Compound & Space group & Case & Theory & Remark & Result & lab value \\
\hline
rhombohedral Ba$_{2}$Ca$_{3}$Ge (barium calcium germanide) & R$\bar{3}$m, no. 166 & - & AM05 & doubtful: the average over energy may be far from the value at the Fermi level itself, and can even change the other way & density of states within about 0.2 eV of the Fermi level 1.059 states/eV per atom & - \\
rhombohedral Pb$_{2}$ZrNbO$_{6}$ (lead zirconium niobium oxide) & R3m, no. 160 & - & AM05 & - & density of states within about 0.2 eV of the Fermi level 0.390 states/eV per atom & - \\
trigonal Pt$_{2}$TaSSe$_{5}$ & P3m1, no. 156 & under an applied pressure of 2 GPa & r2SCAN & - & density of states within about 0.2 eV of the Fermi level 0.272 states/eV per atom & - \\
Rh2PdAl & P4/mmm & on the lattice of Rh2CuAl & HSE06 & - & density of states within about 0.2 eV of the Fermi level 0.587 states/eV per atom; mean Fermi velocity 4.264 10⁵ m/s & - \\
tetragonal Nb-Mo-Pt-Ru compound NbMo$_{4}$Pt$_{2}$Ru & P$\bar{4}$m2, no. 115 & - & SOGGA11 & - & density of states within about 0.2 eV of the Fermi level 0.619 states/eV per atom & - \\
MgCu2Zn4 & I4/mmm & - & r2SCAN & - & density of states within about 0.2 eV of the Fermi level 0.295 states/eV per atom & - \\
tetragonal Y-Cu-Ga compound YCu$_{2}$Ga$_{2}$ & I4/mmm, no. 139 & at the lattice parameters of YZn$_{2}$Ga$_{2}$ & HSE06 & - & density of states within about 0.2 eV of the Fermi level 0.385 states/eV per atom & - \\
rhombohedral Au$_{2}$SnSb (gold tin antimonide) & R$\bar{3}$m, no. 166 & (11$\bar{2}$0) in-plane biaxial strain of +0.75% & HSE06 & - & density of states within about 0.2 eV of the Fermi level 0.388 states/eV per atom; mean Fermi velocity 11.12 10⁵ m/s & - \\
PtIr2Cu3 & P-6m2 & +0.75% biaxial strain in the (0001) plane & HSE03 & - & density of states within about 0.2 eV of the Fermi level 0.693 states/eV per atom; energy relative to the unstrained cell 2.624 meV/atom; mean in-plane stress, positive in tension 3.900 GPa & - \\
Cr5Pt & Cmmm & - & r2SCAN & doubtful & density of states within about 0.2 eV of the Fermi level 0.410 states/eV per atom; spin polarisation near the Fermi level 73.07 %; largest spin moment on one atom 3.099 μB & - \\
orthorhombic Zr-Au-Ag compound Zr$_{2}$AuAg & Pmmm, no. 47 & - & HSE06 & doubtful: it relaxed to a cell whose proportions differ from the given one's by over 8% & density of states within about 0.2 eV of the Fermi level 0.644 states/eV per atom; mean Fermi velocity 6.388 10⁵ m/s & - \\
rhombohedral Ni$_{3}$C & - & uniaxial strain ε = +2% along [11$\bar{2}$0] & HSEsol & - & density of states within about 0.2 eV of the Fermi level 0.349 states/eV per atom; energy relative to the unstrained cell 1.623 meV/atom; uniaxial stress, positive in tension 3.154 GPa & - \\
rhombohedral ordered ScZn$_{0.75}$Mg$_{0.25}$ & R$\bar{3}$m, no. 166 & - & BLYP & - & density of states within about 0.2 eV of the Fermi level 1.055 states/eV per atom & - \\
Mo6PtAl & Pm-3 & - & WC & - & density of states within about 0.2 eV of the Fermi level 0.652 states/eV per atom & - \\
D019 Fe3Sn & P63/mmc & +2.4% biaxial strain in the (0001) plane & HSE06 & - & density of states within about 0.2 eV of the Fermi level 0.309 states/eV per atom; spin polarisation near the Fermi level -22.25 %; largest spin moment on one atom 3.112 μB; energy relative to the unstrained cell 8.002 meV/atom; mean in-plane stress, positive in tension 3.555 GPa & unstrained Fe3Sn (P63/mmc): ordered moment = 2.2 μB (for Fe, saturation magnetisation) \\
trigonal TiW$_{2}$SiC$_{4}$ & P3m1, no. 156 & (0001) in-plane biaxial strain of +1% & PBEsol & - & density of states within about 0.2 eV of the Fermi level 0.462 states/eV per atom; energy relative to the unstrained cell 2.289 meV/atom; mean in-plane stress, positive in tension 2.965 GPa & - \\
Sc2Co3Ga & R-3m & at 2.5 GPa & HSE06 & - & density of states within about 0.2 eV of the Fermi level 0.453 states/eV per atom & - \\
SrRuIrAs2 & I-4m2 & - & r2SCAN & - & density of states within about 0.2 eV of the Fermi level 0.344 states/eV per atom; Drude plasma energy (mean over directions) 3.453 eV; Drude plasma energy (in the basal plane) 3.796 eV; Drude plasma energy (along c) 2.635 eV; resistivity times mean free path, ρλ (mean over directions) 22.03 10⁻¹⁶ Ω m²; resistivity times mean free path, ρλ (in the basal plane) 19.29 10⁻¹⁶ Ω m² & - \\
orthorhombic Sr-Cu-Zn compound Sr$_{2}$Cu$_{2}$Zn & Immm, no. 71 & - & LDA & - & density of states within about 0.2 eV of the Fermi level 0.510 states/eV per atom; Drude plasma energy (mean over directions) 4.169 eV; resistivity times mean free path, ρλ (mean over directions) 17.23 10⁻¹⁶ Ω m² & - \\
monoclinic ordered CaHf$_{0.5}$Zr$_{0.5}$P$_{2}$ & P2/m, no. 10 & at the lattice parameters of Sr$_{2}$HfZrP$_{4}$ & r2SCAN & - & density of states within about 0.2 eV of the Fermi level 0.089 states/eV per atom & - \\
tetragonal Mg-Y-Li compound MgY$_{2}$Li & P4mm, no. 99 & - & AM05 & - & density of states within about 0.2 eV of the Fermi level 1.224 states/eV per atom; mean Fermi velocity 2.188 10⁵ m/s & - \\
tetragonal Au-Ag compound AuAg$_{3}$ & I4/mmm, no. 139 & (001) in-plane biaxial strain of -2% & r2SCAN & - & density of states within about 0.2 eV of the Fermi level 0.248 states/eV per atom; mean Fermi velocity 13.55 10⁵ m/s; energy relative to the unstrained cell 4.756 meV/atom; mean in-plane stress, positive in tension -2.130 GPa & - \\
tetragonal V-Cr-W compound VCrW & I4mm, no. 107 & - & HSE06 & - & density of states within about 0.2 eV of the Fermi level 0.365 states/eV per atom; mean Fermi velocity 6.884 10⁵ m/s; shear modulus (Hill average) 120.3 GPa; Young's modulus (Hill average) 315.0 GPa; elastic constant C11 504.5 GPa; elastic constant C12 160.2 GPa & - \\
HfVWSi6 & Fmm2 & - & HSE12s & - & density of states within about 0.2 eV of the Fermi level 0.191 states/eV per atom & - \\